the learned potential PET-MAD, at its own relaxed structure and not DFT's run on ordered AgSr1.5Ca0.5O3 (Cm, monoclinic) finished: volume in a learned potential, at its own relaxed structure = 15.15 Å³ per atom, formation energy in a learned potential, at its own relaxed structures = -2.121 eV per atom, energy above rivals in a learned potential, at its own relaxed structures = 37 meV per atom
the learned potential PET-MAD, at its own relaxed structure and not DFT's run on antiperovskite BInSc3 (Pm-3m, cubic) finished: volume in a learned potential, at its own relaxed structure = 20.57 Å³ per atom, formation energy in a learned potential, at its own relaxed structures = -0.508 eV per atom, energy above rivals in a learned potential, at its own relaxed structures = 57 meV per atom [measured: volume 18.96 Å³/atom (diffraction)]
the learned potential PET-MAD, at its own relaxed structure and not DFT's run on Ag2P4Sr (I4/mmm, tetragonal) finished: volume in a learned potential, at its own relaxed structure = 22.04 Å³ per atom, formation energy in a learned potential, at its own relaxed structures = -0.322 eV per atom, energy above rivals in a learned potential, at its own relaxed structures = 139 meV per atom
the learned potential PET-MAD, at its own relaxed structure and not DFT's run on Be4N5Ti2 (R-3m, rhombohedral) finished: volume in a learned potential, at its own relaxed structure = 8.03 Å³ per atom, formation energy in a learned potential, at its own relaxed structures = -1.347 eV per atom, energy above rivals in a learned potential, at its own relaxed structures = 104 meV per atom
the learned potential PET-MAD, at its own relaxed structure and not DFT's run on Os2P2Pa (P-3m1, trigonal) finished: volume in a learned potential, at its own relaxed structure = 17.29 Å³ per atom, formation energy in a learned potential, at its own relaxed structures = -0.767 eV per atom, energy above rivals in a learned potential, at its own relaxed structures = 118 meV per atom
the learned potential PET-MAD, at its own relaxed structure and not DFT's run on NaBO2 (sodium metaborate) (P2_1, monoclinic) finished: volume in a learned potential, at its own relaxed structure = 12.68 Å³ per atom, formation energy in a learned potential, at its own relaxed structures = -2.402 eV per atom, energy above rivals in a learned potential, at its own relaxed structures = 42 meV per atom [measured: NaBO2 (R-3c): volume 11.08 Å³/atom (diffraction), formation enthalpy -975.7 kJ/mol, or -2.528 eV/atom (298 K)]
the learned potential PET-OMATPES, at its own relaxed structure and not DFT's run on URe26Be (Pm) finished: volume in a learned potential, at its own relaxed structure = 14.90 Å³ per atom, formation energy in a learned potential, at its own relaxed structures = 0.058 eV per atom, energy above rivals in a learned potential, at its own relaxed structures = 98 meV per atom
the learned potential PET-MAD, at its own relaxed structure and not DFT's run on AuInMg (P-62m, hexagonal) finished: volume in a learned potential, at its own relaxed structure = 20.07 Å³ per atom, formation energy in a learned potential, at its own relaxed structures = -0.425 eV per atom, energy above rivals in a learned potential, at its own relaxed structures = 2 meV per atom